DFT results

With DFT (r2SCAN), we obtain for TiSiO4 in F-43m (on the lattice of SnSiO4) a Hill-averaged Poisson ratio of 0.327, a polycrystalline longitudinal elastic wave velocity v<sub>l</sub> of 8.640 km/s, an aggregate shear-wave velocity V<sub>S</sub> of 4.381 km/s and a Debye temperature from elastic constants of 520.2 K.

With vdW-DF2, we obtain for cubic RbKCd<sub>2</sub>F<sub>6</sub> in Fm-3m a Hill-averaged Poisson ratio of 0.319, a polycrystalline longitudinal elastic wave velocity v<sub>l</sub> of 4.627 km/s, an aggregate shear-wave velocity V<sub>S</sub> of 2.385 km/s and a Debye temperature from elastic constants of 300.8 K.

Measurements on LiCl (Fm-3m) find a Poisson's ratio of 0.217 (rock salt, 300 K, Hill average of single-crystal constants, ultrasonic pulse), a longitudinal speed of sound of 5.256 km/s (rock salt, 295 K, Hill average of measured single-crystal constants, ultrasonic pulse), a transverse speed of sound of 3.052 km/s (rock salt, 295 K, Hill average of single-crystal constants, ultrasonic pulse) and a Debye temperature of 420 K. Calculations on rock-salt LiCl in Fm-3m with revPBE yield a Hill-averaged Poisson ratio of 0.241, a polycrystalline longitudinal elastic wave velocity v<sub>l</sub> of 5.097 km/s, an aggregate shear-wave velocity V<sub>S</sub> of 2.976 km/s and a Debye temperature from elastic constants of 375.2 K.

Experimentally, CuI (F-43m) has a longitudinal speed of sound of 2.797 km/s (zincblende, single crystal, 300 K, Hill average of single-crystal constants, ultrasonic pulse) and a Debye temperature of 165 K (from elastic constants, from the elastic constants measured by Hanson et al.). With GFN1-xTB (tight binding), we obtain for γ-CuI in F-43m a Hill-averaged Poisson ratio of 0.356, a polycrystalline longitudinal elastic wave velocity v<sub>l</sub> of 3.772 km/s, an aggregate shear-wave velocity V<sub>S</sub> of 1.785 km/s and a Debye temperature from elastic constants of 193.1 K.

Calculations on Mo3Pt in Pm-3m with DFT-PBEsol yield a Hill-averaged Poisson ratio of 0.301, a polycrystalline longitudinal elastic wave velocity v<sub>l</sub> of 5.935 km/s, an aggregate shear-wave velocity V<sub>S</sub> of 3.166 km/s and a Debye temperature from elastic constants of 425.8 K.

Experimentally, PbS (Fm-3m) has a Poisson's ratio of 0.267 (isotropic-solid value), a longitudinal speed of sound of 3450 m/s (300 K, ultrasonic pulse-echo), a transverse speed of sound of 1910 m/s (NaCl type) and a Debye temperature of 227 K (200 K, calorimetric). With DFT (r2SCAN), we obtain for galena (PbS) in Fm-3m a Hill-averaged Poisson ratio of 0.267, a polycrystalline longitudinal elastic wave velocity v<sub>l</sub> of 3.744 km/s, an aggregate shear-wave velocity V<sub>S</sub> of 2.111 km/s and a Debye temperature from elastic constants of 234.8 K.

As measured, RuO2 (P42/mnm) has a Debye temperature of 587 K (single crystal, calorimetric, T^3 term of specific heat). With DFT-PBEsol, we obtain for RuO2 in Pa-3 a Hill-averaged Poisson ratio of 0.279, a polycrystalline longitudinal elastic wave velocity v<sub>l</sub> of 8.190 km/s, an aggregate shear-wave velocity V<sub>S</sub> of 4.532 km/s and a Debye temperature from elastic constants of 714.5 K.

Calculations on cubic YPb<sub>3</sub> in Pm-3m with vdW-DF-cx yield a Hill-averaged Poisson ratio of 0.398, a polycrystalline longitudinal elastic wave velocity v<sub>l</sub> of 2.614 km/s, an aggregate shear-wave velocity V<sub>S</sub> of 1.074 km/s and a Debye temperature from elastic constants of 118.7 K.

Calculations on cubic Cd<sub>3</sub>ZnS<sub>4</sub> in P-43m with DFT-PBEsol yield a Hill-averaged Poisson ratio of 0.356, a polycrystalline longitudinal elastic wave velocity v<sub>l</sub> of 4.453 km/s, an aggregate shear-wave velocity V<sub>S</sub> of 2.104 km/s and a Debye temperature from elastic constants of 246.8 K.

Calculations on cubic VFe<sub>2</sub>Al in Fm-3m with DFT-PBEsol yield a Hill-averaged Poisson ratio of 0.245, a polycrystalline longitudinal elastic wave velocity v<sub>l</sub> of 7.880 km/s, an aggregate shear-wave velocity V<sub>S</sub> of 4.580 km/s and a Debye temperature from elastic constants of 676.0 K.

Measurements on unstrained PbTiO3 (tetragonal perovskite, P4mm) find a Poisson's ratio of 0.2. Measurements on unstrained PbTiO3 (P4mm) find a Debye temperature of 337 K (polycrystal, calorimetric, specific heat). With DFT-PBE, we obtain for cubic PbTiO<sub>3</sub> in Pm-3m (lattice fixed to that of PbZrO<sub>3</sub>) a Hill-averaged Poisson ratio of 0.233, a polycrystalline longitudinal elastic wave velocity v<sub>l</sub> of 4.563 km/s, an aggregate shear-wave velocity V<sub>S</sub> of 2.692 km/s and a Debye temperature from elastic constants of 362.6 K.

With DFT-PBEsol, we obtain for antiperovskite Cr<sub>3</sub>GaN a Hill-averaged Poisson ratio of 0.294, a polycrystalline longitudinal elastic wave velocity v<sub>l</sub> of 7.612 km/s, an aggregate shear-wave velocity V<sub>S</sub> of 4.108 km/s and a Debye temperature from elastic constants of 618.0 K.

As measured, CdTe (F-43m) has a Poisson's ratio of 0.4, a longitudinal speed of sound of 3.08 km/s, a transverse speed of sound of 1.7 km/s (zincblende, 300 K) and a Debye temperature of 160 K (calorimetric, limit T to 0 K). With optB86b-vdW, we obtain for zinc-blende CdTe in F-43m a Hill-averaged Poisson ratio of 0.354, a polycrystalline longitudinal elastic wave velocity v<sub>l</sub> of 3.126 km/s, an aggregate shear-wave velocity V<sub>S</sub> of 1.486 km/s and a Debye temperature from elastic constants of 151.8 K.

Calculations on cubic K<sub>2</sub>AgAlCl<sub>6</sub> in Fm-3m with DFT (LDA) yield a Hill-averaged Poisson ratio of 0.360, a polycrystalline longitudinal elastic wave velocity v<sub>l</sub> of 4.468 km/s, an aggregate shear-wave velocity V<sub>S</sub> of 2.086 km/s and a Debye temperature from elastic constants of 245.3 K.

Experimentally, Ge (Fd-3m) has a Poisson's ratio of 0.278 (diamond cubic, 125 to 375 K), a Vickers hardness of 780 kgf/mm² (diamond), a longitudinal speed of sound of 5400 m/s, a transverse speed of sound of 3.26 km/s and a Debye temperature of 360 K (diamond type). Calculations on Ge-I with DFT (LDA) yield a Hill-averaged Poisson ratio of 0.198, a Vickers hardness H<sub>V</sub> from an empirical formula of 8.308 GPa, a polycrystalline longitudinal elastic wave velocity v<sub>l</sub> of 5.144 km/s, an aggregate shear-wave velocity V<sub>S</sub> of 3.157 km/s and a Debye temperature from elastic constants of 371.1 K.

In experiments on SrHfO3 (orthorhombic perovskite, Pnma), the longitudinal speed of sound is 6.118 km/s (ceramic, 298 K, 91% dense, ultrasonic pulse-echo), the transverse speed of sound is 3531 m/s, or 3.531 km/s (ceramic, 298 K, 91% dense, ultrasonic pulse-echo) and the Debye temperature is 490 K (ceramic, from elastic constants, 91% dense, ultrasonic pulse-echo). Calculations on cubic SrHfO3 in Pm-3m with DFT (LDA) yield a Hill-averaged Poisson ratio of 0.249, a polycrystalline longitudinal elastic wave velocity v<sub>l</sub> of 6.655 km/s, an aggregate shear-wave velocity V<sub>S</sub> of 3.845 km/s and a Debye temperature from elastic constants of 535.3 K.

Calculations on cubic BaPbNb<sub>2</sub>O<sub>6</sub> in Fm-3m with DFT-PBEsol yield a Hill-averaged Poisson ratio of 0.345, a polycrystalline longitudinal elastic wave velocity v<sub>l</sub> of 6.000 km/s, an aggregate shear-wave velocity V<sub>S</sub> of 2.920 km/s and a Debye temperature from elastic constants of 411.5 K.

When NbN (Fm-3m) is measured, the Poisson's ratio is 0.26 (sound velocity) and the Debye temperature is 363 K (calorimetric, heat capacity). When NbN (hexagonal epsilon-NbN, P63/mmc) is measured, the longitudinal speed of sound is 8.77 km/s (ceramic, 300 K, ultrasonic interferometry) and the transverse speed of sound is 4.91 km/s (ceramic, 300 K, ultrasonic interferometry). Calculations on NbN in Fm-3m with DFT-PBE yield a Hill-averaged Poisson ratio of 0.323, a polycrystalline longitudinal elastic wave velocity v<sub>l</sub> of 7.599 km/s, an aggregate shear-wave velocity V<sub>S</sub> of 3.889 km/s and a Debye temperature from elastic constants of 587.1 K.

With DFT-PBEsol, we obtain for B2 IrAl a Hill-averaged Poisson ratio of 0.324, a polycrystalline longitudinal elastic wave velocity v<sub>l</sub> of 5.282 km/s, an aggregate shear-wave velocity V<sub>S</sub> of 2.694 km/s and a Debye temperature from elastic constants of 378.3 K.

In the lab, InP (F-43m) shows a Poisson's ratio of 0.369 (zincblende, 300 K, stress and strain within {111} plane; derived from measured elastic constants, ultrasonic wave velocity), a microindentation hardness of 4.1 GPa, a longitudinal speed of sound of 4.99 km/s, a transverse speed of sound of 3.08 km/s and a Debye temperature of 425 K. Calculations on zinc-blende InP with DFT (r2SCAN) yield a Hill-averaged Poisson ratio of 0.281, a Vickers hardness H<sub>V</sub> from an empirical formula of 5.262 GPa, a polycrystalline longitudinal elastic wave velocity v<sub>l</sub> of 4.930 km/s, an aggregate shear-wave velocity V<sub>S</sub> of 2.722 km/s and a Debye temperature from elastic constants of 305.8 K.

Measurements on CdS (P63mc) find a longitudinal speed of sound of 4.5 km/s (300 K). Measurements on CdS (hexagonal, P63mc) find a Poisson's ratio of 0.38 (293 K, polycrystal average from single-crystal data). Measurements on CdS (hexagonal, point group 6mm, P63mc) find a transverse speed of sound of 1800 m/s (single crystal, shear mode). Measurements on CdS (wurtzite, P63mc) find a Debye temperature of 219.32 K (from elastic constants). With DFT (r2SCAN), we obtain for hawleyite (CdS) a Hill-averaged Poisson ratio of 0.373, a polycrystalline longitudinal elastic wave velocity v<sub>l</sub> of 4.220 km/s, an aggregate shear-wave velocity V<sub>S</sub> of 1.900 km/s and a Debye temperature from elastic constants of 216.9 K.

In the lab, AlSb (F-43m) shows a Poisson's ratio of 0.26 (polycrystal, 298 K), a Knoop hardness of 4 GPa, a longitudinal speed of sound of 4.91 km/s, a transverse speed of sound of 2.84 km/s and a Debye temperature of 292 K. Calculations on cubic AlSb with DFT-PBE yield a Hill-averaged Poisson ratio of 0.245, a Vickers hardness H<sub>V</sub> from an empirical formula of 4.522 GPa, a polycrystalline longitudinal elastic wave velocity v<sub>l</sub> of 4.671 km/s, an aggregate shear-wave velocity V<sub>S</sub> of 2.715 km/s and a Debye temperature from elastic constants of 287.4 K.

When unstrained CsBr (CsCl structure, Pm-3m) is measured, the Poisson's ratio is 0.266 (293 K, Hill average of single-crystal constants, ultrasonic pulse), the longitudinal speed of sound is 2.464 km/s (polycrystal, derived from elastic constants and density, VRH average) and the Debye temperature is 149.5 K (0 K, from elastic constants, low-temperature limit). When unstrained CsBr (CsCl type, Pm-3m) is measured, the transverse speed of sound is 1.413 km/s (single crystal, 286 K, Hill average of single-crystal constants, ultrasonic pulse). With PBE+D3(BJ), we obtain for cubic CsBr in Pm-3m (lattice fixed to that of CsCl) a Hill-averaged Poisson ratio of 0.272, a polycrystalline longitudinal elastic wave velocity v<sub>l</sub> of 3.007 km/s, an aggregate shear-wave velocity V<sub>S</sub> of 1.682 km/s and a Debye temperature from elastic constants of 169.9 K.

Calculations on cubic GaAlO<sub>3</sub> in Pm-3m with DFT (r2SCAN) yield a Hill-averaged Poisson ratio of 0.324, a polycrystalline longitudinal elastic wave velocity v<sub>l</sub> of 7.595 km/s, an aggregate shear-wave velocity V<sub>S</sub> of 3.875 km/s and a Debye temperature from elastic constants of 610.2 K.

Calculations on TlMnF3 in Pm-3m (on the lattice of KMnF3) with DFT (r2SCAN) yield a Hill-averaged Poisson ratio of 0.343, a polycrystalline longitudinal elastic wave velocity v<sub>l</sub> of 4.346 km/s, an aggregate shear-wave velocity V<sub>S</sub> of 2.124 km/s and a Debye temperature from elastic constants of 290.2 K.

As measured, SrO (Fm-3m) has a Poisson's ratio of 0.21 (cubic, 293 K, polycrystal average from single-crystal data), a longitudinal speed of sound of 5.674 km/s (300 K, Hill average of single-crystal elastic constants), a transverse speed of sound of 3.43 km/s (300 K, Hill average of single-crystal elastic constants) and a Debye temperature of 438.5 K (rock salt, 296 K, from elastic constants, Hill average of single-crystal elastic constants, ultrasonic pulse). Calculations on rock-salt SrO with r²SCAN+D3(BJ) yield a Hill-averaged Poisson ratio of 0.235, a polycrystalline longitudinal elastic wave velocity v<sub>l</sub> of 5.958 km/s, an aggregate shear-wave velocity V<sub>S</sub> of 3.505 km/s and a Debye temperature from elastic constants of 449.2 K.

With DFT (LDA), we obtain for AuCu3-type YTl<sub>3</sub> in Pm-3m a Hill-averaged Poisson ratio of 0.347, a polycrystalline longitudinal elastic wave velocity v<sub>l</sub> of 2.821 km/s, an aggregate shear-wave velocity V<sub>S</sub> of 1.366 km/s and a Debye temperature from elastic constants of 157.0 K.

As measured, BP (F-43m) has a Poisson's ratio of 0.19, a microindentation hardness of 37 GPa (sphalerite (L.T.)) and a Debye temperature of 985 K. With DFT-PBE, we obtain for zinc-blende BP in F-43m a Hill-averaged Poisson ratio of 0.127, a Vickers hardness H<sub>V</sub> from an empirical formula of 24.42 GPa, a polycrystalline longitudinal elastic wave velocity v<sub>l</sub> of 11.33 km/s, an aggregate shear-wave velocity V<sub>S</sub> of 7.410 km/s and a Debye temperature from elastic constants of 1063 K.

In experiments on AlN (P63mc), the longitudinal speed of sound is 10800 m/s. In experiments on AlN (hexagonal, P63mc), the Poisson's ratio is 0.25 (ceramic). In experiments on AlN (wurtzite, P63mc), the transverse speed of sound is 6.333 km/s and the Debye temperature is 1150 K. Calculations on cubic AlN in Fm-3m with DFT-PBE yield a Hill-averaged Poisson ratio of 0.156, a polycrystalline longitudinal elastic wave velocity v<sub>l</sub> of 11.55 km/s, an aggregate shear-wave velocity V<sub>S</sub> of 7.372 km/s and a Debye temperature from elastic constants of 1186 K.

When LaB6 (Pm-3m) is measured, the Poisson's ratio is 0.2 and the Debye temperature is 491 K (single crystal, overall value for both sublattices, single-crystal X-ray diffraction). Calculations on LaB6 in Pm-3m with DFT-PBEsol yield a Hill-averaged Poisson ratio of 0.206, a polycrystalline longitudinal elastic wave velocity v<sub>l</sub> of 8.622 km/s, an aggregate shear-wave velocity V<sub>S</sub> of 5.244 km/s and a Debye temperature from elastic constants of 798.8 K.

Measurements on SrZrO3 (Pnma) find a Poisson's ratio of 0.25. With DFT-PBE, we obtain for cubic SrZrO3 in Pm-3m a Hill-averaged Poisson ratio of 0.255, a polycrystalline longitudinal elastic wave velocity v<sub>l</sub> of 7.245 km/s, an aggregate shear-wave velocity V<sub>S</sub> of 4.152 km/s and a Debye temperature from elastic constants of 562.9 K.

In the lab, Li (Im-3m) shows a Poisson's ratio of 0.362. With DFT-PBEsol, we obtain for cubic Li in Fm-3m (remark: doubtful) a Hill-averaged Poisson ratio of 0.319.